First-principles data

B1 caesium hydride by r2SCAN → V/N 32.5 Å^3/atom [observed: volume = 32.40 Å³/atom (diffraction)]
strontium orthoplumbate (Sr2PbO4) [Pbam] by PBE → theoretical band gap E_g 1.41 eV [observed: optical gap = 1.75 eV (roughly, at room temperature, by diffuse reflectance, on a powder)]
Cu2SrO3 [P4/mmm] by r2SCAN → ρ 5.62 g cm⁻³, energy relative to competing phases 215 meV/atom, cohesive energy 4.34 eV atom⁻¹, electronic density of states at the Fermi level N(E_F) 0.56 per eV per atom
Mn2Mg5O8 [Immm] by r²SCAN+U → E_f -2.69 eV atom⁻¹
magnesium fluorotitanate (MgTiF6) [R-3], spin polarization neglected by r2SCAN → ρ 2.92 g cm⁻³, cohesive energy 5.22 eV atom⁻¹
Co2BiNaO6 [R3] by r2SCAN → magnetic moment 0.00 Bohr magnetons per atom
In2CoSc [Cmcm], spin polarization neglected by r2SCAN → V/N 18.9 Å^3/atom
Zn2ZrSc [Fm-3m] by PBE → shear modulus G 42 GPa, tensile modulus 110 GPa